Calculated properties

compound & space group & case & theory & remark & result & expt. \\
\hline
chalcopyrite lithium indium telluride & - & geometry from r2SCAN plus rVV10 nonlocal correlation & mBJ & - & calculated energy gap 2.21 eV & band gap = 1.46 eV (chalcopyrite) \\
Na₃MoO₄Cl & P4/nmm & - & r2SCAN+D3 & - & calculated energy gap 4.79 eV & - \\
Mn2ZnAs2 & P-3m1 & - & r2SCAN+D4 & in its own antiferromagnetic order & net magnetization 0.00 μB per atom & - \\
LiMgVO4 & Cmcm & - & r2SCAN+D3 & - & high-frequency dielectric constant 3.43 & - \\
Ta₄AlC₃ MAX phase & - & - & optB86b-vdW & the same as without the splitting, since it is a metal in optB86b-vdW & highest zone-centre mode frequency (LO/TO splitting included) 680 cm^-1 & - \\
potassium & Im3̄m & - & revTPSS & - & mean atomic volume 75.3 Å3/atom & volume = 71.77 Å³/atom (66 K, diffraction) \\
Rh₂Si & Pnma & - & B3LYP & - & net magnetization 0.10 μB per atom & - \\
Ba₂B₆O₉(OH)₄ & P2₁ & - & optB88-vdW & - & mean atomic volume 9.9 Å3/atom & volume = 9.86 Å³/atom (296 K, diffraction) \\
Aurivillius-phase strontium bismuth niobate & Cmc2₁ & - & HSEsol & - & calculated Eg^dir 3.56 eV & band gap = 3.43 eV (orthorhombic) \\
alpha-tungsten monoboride & - & - & DFT (LDA) & - & enthalpy of formation -0.42 eV atom⁻¹ & formation enthalpy = -71.1 kJ/mol (tetragonal, 298 K) \\
strontium nitrate & Pa3̄ & - & B3LYP & - & bulk modulus B 29 GPa & bulk modulus = 33.7 GPa (at 293 K) \\
gadolinium monosilicide & Pnma & - & PET-OMat (a learned potential that was trained on PBE), at its own relaxed structure and not DFT's & - & enthalpy of formation -0.79 eV atom⁻¹ & - \\
CsTa₃O₆(SeO₃)₂ & P3̄m1 & - & PBE+D3 & - & mean atomic volume 15.9 Å3/atom & volume = 15.47 Å³/atom (293 K, diffraction) \\
MgO & Fm-3m & - & revPBE+D3 & without LO-TO splitting & highest-frequency Γ mode without LO–TO splitting 409 cm^-1 & highest zone-centre phonon = 396 cm⁻¹ (rocksalt, single crystal, 300 K, infrared spectroscopic ellipsometry) \\
FeB-type YPt & Pnma & - & RPBE & - & enthalpy of formation -1.26 eV atom⁻¹ & formation enthalpy = -208 kJ/mol (powder, direct synthesis calorimetry at 1473 K) \\
RbAg₂SbS₄ & P3₂21 & - & revPBE & it relaxed far from the starting structure & lattice parameter a 6.802 Å; cell length c 19.403 Å & a = 6.63, c = 16.7 Å (crystal structure determination) \\